Computed values

[BEEF-vdW] CrFe₂O₃F₃ in P1̄, No. 2: largest atomic moment = 3.75 μB, magnetisation = 0.00 T, lead of parallel spins over the best other order = -254 meV per magnetic atom
[DFT (r2SCAN)] europium(II) sulfate in P3̄m1, No. 164 (remark: the magnetic order is undecided): largest atomic moment = 6.75 μB, magnetisation = 0.91 T, lead of parallel spins over the best other order = 0.0 meV per magnetic atom
[DFT (r2SCAN)] Cu₃LiO₄ in Cmmm, No. 65: largest atomic moment = 0.56 μB, magnetisation = 0.00 T, lead of parallel spins over the best other order = -99 meV per magnetic atom
[DFT (r2SCAN)] Pt₃AgO₆ in Cmmm, No. 65 (remark: the magnetic order is undecided): largest atomic moment = 0.24 μB, magnetisation = 0.07 T, size of the spin polarisation at Fermi level = 31 %, lead of parallel spins over the best other order = 0.3 meV per magnetic atom
[DFT (r2SCAN)] TcLaKO₄ in Cmcm, No. 63: largest atomic moment = 1.38 μB, magnetisation = 0.00 T, lead of parallel spins over the best other order = -324 meV per magnetic atom
[DFT (r2SCAN)] CrNaH₄ in R3, No. 146: largest atomic moment = 2.06 μB, magnetisation = 0.00 T, lead of parallel spins over the best other order = -224 meV per magnetic atom
[r2SCAN+rVV10] MnBa₂S₃ in Pnma, No. 62: largest atomic moment = 4.09 μB, magnetisation = 0.00 T, lead of parallel spins over the best other order = -51 meV per magnetic atom [measured: ordered moment = 3.38 μB (orthorhombic Pnma, single crystal, for Mn, 4 K, single-crystal neutron diffraction)]
[DFT (r2SCAN)] Cu2Zn3F12 in R-3: largest atomic moment = 1.16 μB, magnetisation = 0.00 T, lead of parallel spins over the best other order = -8 meV per magnetic atom